First-principles data

Formula & Symmetry & System & experiment & Theory & Remark & Result \\
\hline
C4Fe3Mn & Pmm2, No. 25 & lattice fixed to that of MnFe3B4 & - & PBEsol & doubtful: a control may not isolate what it is meant to, or may not be quite as described & average distance from each atom to its closest neighbor 1.877 Å; mean distance d_avg of the 2 nearest atoms from the C site 1.885 Å \\
Ag8HfZr & C2/m, No. 12 & - & - & LDA & - & DOS within ~0.2 eV of EF 0.426 states/eV per atom \\
LaCrCl2F4 & I4/mmm & +2% biaxial strain in the (001) plane, other dimensions held & - & PBEsol+DMFT & - & largest paramagnetic-state d-shell local moment at long times 2.961 Bohr magnetons; largest instantaneous d-shell magnetic moment 3.065 Bohr magnetons \\
CeGd2In3 & P4/mmm, No. 123 & - & - & HISS & - & magnetization M 2.76 μB/atom \\
AgHg2InSe2S2 & P1 & - & - & TM & doubtful: it includes the strain energy of another functional's geometry & enthalpy of formation -0.23 eV/atom \\
Cr2Nb2Ti3 & C2/m, No. 12 & - & - & PBEsol & - & B0 164 GPa \\
Be4Mg3S3Te4 & R3m, No. 160 & - & - & r²SCAN & - & V/N 23.0 Å³ per atom \\
Co2CuIn2 & I4/mmm & - & - & PBEsol & - & spin polarization near the Fermi level -64.59 %; largest local spin magnetic moment μ_spin 1.494 Bohr magnetons \\
Pt & R-3m & -2% biaxial strain in the (0001) plane & unstrained Pt (Fm-3m): volume = 15.09 Å³/atom (diffraction) & PET-MAD-S 1.6 (machine-learned potential) & - & V/N 15.3 Å³ per atom \\
CdHf4Mg3Pt6 & Pm, No. 6 & - & - & HISS & doubtful: the gap is so narrow that the bands may be crossed or inverted & computed band-gap energy 0.12 eV \\
NbSn & I4/mmm, No. 139 & +1.6% uniaxial deformation along [001] & - & r²SCAN & - & V/N 22.8 Å³ per atom \\
Fe3MnN4 & Pc, No. 7 & - & - & MACE-MPA-0 (machine-learned potential) & - & enthalpy of formation -0.13 eV/atom \\
Ge2MgS2Te & P-3m1 & - & - & r²SCAN & - & V/N 21.4 Å³ per atom \\
HgS2TeZn2 & I-4m2, No. 119 & - & - & r²SCAN & - & directional harmonic mean hole mass ⟨1/mh*⟩⁻¹ 0.222 m_e \\
AuPd2Tl & Pm-3m, No. 221 & - & - & SCAN & - & computed band-gap energy 0.00 eV \\
MnO8Rh2W & Cmmm, No. 65 & - & - & LDA & - & magnetization M 0.20 μB/atom \\
Cl2FLa & R3m, No. 160 & - & - & PBEsol+D3 & doubtful: it relaxed to a cell whose proportions differ from the given one's by over 8% & V/N 22.0 Å³ per atom \\
SrAg2GeS4 & Pmn21 & - & - & r²SCAN & - & directional harmonic mean hole mass ⟨1/mh*⟩⁻¹ 0.877 m_e \\
Ca6N6OW2 & R-3, No. 148 & - & - & r2SCAN+rVV10 & - & optical absorption threshold at 10 per micron 1.972 eV; reflectance R at λ = 589 nm 25.01 %; 589 nm refractive index 2.849; extinction coefficient at 589 nm 0.618; 193 nm refractive index 1.796; extinction coefficient at 193 nm 1.435 \\
magnesium telluride & P4_2/mnm, No. 136 & +1% uniaxial deformation along [100] & unstrained MgTe (F-43m): band gap = 3.6 eV & RS-DDH & doubtful: the k-points may have missed a band edge, or a crossing of bands & computed band-gap energy 3.59 eV \\
AuCuIn8Ni2 & P422, No. 89 & under +2.25% shear between [001] and [110] & - & HSEsol & - & DOS within ~0.4 eV of EF 0.348 states/eV per atom \\
Al3Ga2Li3Pd & P-62m, No. 189 & - & - & PET-MAD-S 1.6 (machine-learned potential) & without LO-TO splitting & maximum zone-center phonon frequency (no LO-TO splitting) 381 1/cm \\
NiCuAg & Imma & at 4.5 GPa & - & MACE-MPA-0 (machine-learned potential) & - & V/N 13.2 Å³ per atom \\
β-MoSi2 & P6222 & -0.5% uniaxial strain along [11-20] & - & mTASK & - & computed direct gap Eg,dir 0.827 eV \\